compound  symmetry  method  theoretical band gap [eV]  measured
NaScS2  R-3m  DFT-HSE06  2.70  -
tetragonal Ba$_{4}$Cu$_{3}$CrO$_{8}$  P4$_{2}$/mmc  r2SCAN+U  0.73  -
trigonal K$_{4}$Pt$_{3}$Sb$_{2}$  P$\bar{3}$m1  r2SCAN+rVV10  0.00  -
LiBaLaWO6  P21  DFT-HSE06  4.75  -
orthorhombic SnO  Pca2$_{1}$  QSGW  3.43  SnO (P4/nmm): band gap 0.7 eV
tetragonal Cs$_{2}$Sr(O$_{2}$)$_{2}$  I$\bar{4}$2d  DFT-HSE06  4.27  -
orthorhombic BeH(BH$_{4}$)  I2$_{1}$2$_{1}$2$_{1}$  DFT-r2SCAN  6.20  -
orthorhombic LuWN$_{3}$  Pna2$_{1}$  G0W0 with spin-orbit coupling  2.02  -